crystal; symmetry; system; method; remark; volume per atom [Å^3/atom]; observed
Ti8Mo2CuNi; I4/mmm; -; EAM (force field); -; 16.2; -
In3BN3P; P3m1; +1% isotropic strain within the (11-20) plane; HISS; -; 14.6; -
BaSr2SnC; P4/mmm; -; MACE-MPA-0 (machine-learned potential); doubtful: it relaxed to a cell whose proportions differ from the given one's by over 8%; 33.6; -
HfSn2GeO8; Cmm2; -; LDA; -; 11.2; -
sodalite-type tetracalcium trialuminate; -; -; MACE-MPA-0 (machine-learned potential); -; 15.3; volume = 15.12 Å³/atom (diffraction)
Bi2Te2S; C2/m; -; r²SCAN+D3(BJ); -; 31.8; Bi2Te2S (R-3m): volume = 32.29 Å³/atom (diffraction)
InAlO3; Pm-3m; -; r2SCAN; -; 9.9; -
SnPbCl2I2; P-1; -; r²SCAN+rVV10; -; 34.9; -